{"compound": "InAl3O6", "space_group": "R3, No. 146", "method": "PBE0", "computed maximum gap around the Fermi energy [eV]": 5.971, "computed electronic gap between occupied and empty levels [eV]": 5.971}
{"compound": "LiV2O5", "space_group": "Pnma, No. 62", "method": "PBEsol", "computed maximum gap around the Fermi energy [eV]": 1.849, "computed electronic gap between occupied and empty levels [eV]": 0.052}
{"compound": "CaC2-type BaO2", "system": "F atom occupying an O lattice site, 25% F doping", "method": "PBEsol", "computed maximum gap around the Fermi energy [eV]": 1.793, "computed electronic gap between occupied and empty levels [eV]": 0.000}
{"compound": "GaAlO3", "space_group": "R3c", "system": "neutral Al-on-Ga antisite, 40-atom cell", "method": "PBE+D3(BJ)", "computed maximum gap around the Fermi energy [eV]": 4.057, "computed electronic gap between occupied and empty levels [eV]": 4.057, "experiment": "GaAlO3 (alloy, R-3c): band gap = 6.45 eV (film, XPS energy-loss onset)"}